Computed values

SevenNet-l3i5 (machine-learned potential) run on Cd2Al2SiGeN6 in P1 finished: volume = 12.1 Å³ per atom
HSE06 run on La1 Li3 Sb2 in P-3m1 finished: volume = 22.9 Å³ per atom
PBEsol run on Li3 S3 Sc2 Te3 Y1 in P31m, -0.8% biaxial strain in the (10-10) plane finished: volume = 23.8 Å³ per atom
HISS run on Se1 Sn4 Te4 Zn1 in I4mm finished: volume = 29.8 Å³ per atom
r2SCAN run on Lu2HfC2 in Immm finished: volume = 16.7 Å³ per atom
LDA run on PtTe5 in Cmmm, at 1.5 GPa finished: volume = 27.7 Å³ per atom
LDA run on MnCo2Sn in Fm-3m finished: volume = 12.5 Å³ per atom [observed: volume 13.57 Å³/atom (diffraction)]
PBEsol run on Mg1 Nb1 Pt2 in Cmmm finished: volume = 15.6 Å³ per atom
PBEsol run on Al2 Ga1 N3 in I-4m2, +2.4% uniaxial strain along [100] finished: volume = 10.9 Å³ per atom
HISS+SOC run on Lu1 Sc1 Se2 in P4/mmm finished: volume = 21.1 Å³ per atom
r2SCAN run on ZrAuAl in F-43m, +2% biaxial strain in the (001) plane finished: volume = 21.2 Å³ per atom
r2SCAN+D3(BJ) run on Hf2 Pt1 Se7 Te1 Zr1 in Pm finished: volume = 24.9 Å³ per atom
MACE-MPA-0 (machine-learned potential) run on Bi2 Sc1 Ti2 Zr1 in I4mm finished: volume = 22.1 Å³ per atom
r2SCAN run on Rh2 Ta1 Zn1 in I4/mmm finished: volume = 14.5 Å³ per atom
HSE06 run on Al2 Pd1 Ru2 in Fmm2 finished: volume = 13.6 Å³ per atom
r2SCAN run on Pd2 Rh1 Sn1 in P4/mmm finished: volume = 15.7 Å³ per atom
PBEsol run on ordered ZrTa0.5Nb0.5Ge in Immm, -3% biaxial strain in the (001) plane finished: volume = 17.4 Å³ per atom
PET-OMat-S (machine-learned potential) run on Ba1 Cu1 Ge2 in R-3m finished: volume = 23.6 Å³ per atom
AM05 run on Al6 Ga2 Mn1 in P-62m finished: volume = 15.4 Å³ per atom
PET-OMAD-S (machine-learned potential) run on CaF2 in Pnma finished: volume = 12.2 Å³ per atom [observed: CaF2 (Fm-3m): volume 13.50 Å³/atom (100 K, diffraction)]
r2SCAN run on Cd4HgS5 in I-4 finished: volume = 25.5 Å³ per atom
PET-OMAD-S (machine-learned potential) run on alpha-MgH2 in P42/mnm, at 3 GPa finished: volume = 9.5 Å³ per atom [observed: MgH2 (P42/mnm) at ambient pressure: volume 10.27 Å³/atom (diffraction)]
r2SCAN+rVV10 run on ordered CdBeS1.5Se0.5 in R3m, -1% uniaxial strain along [1-100] finished: volume = 20.0 Å³ per atom
r2SCAN run on Hf1 Pt1 Rh2 in P4/mmm finished: volume = 15.3 Å³ per atom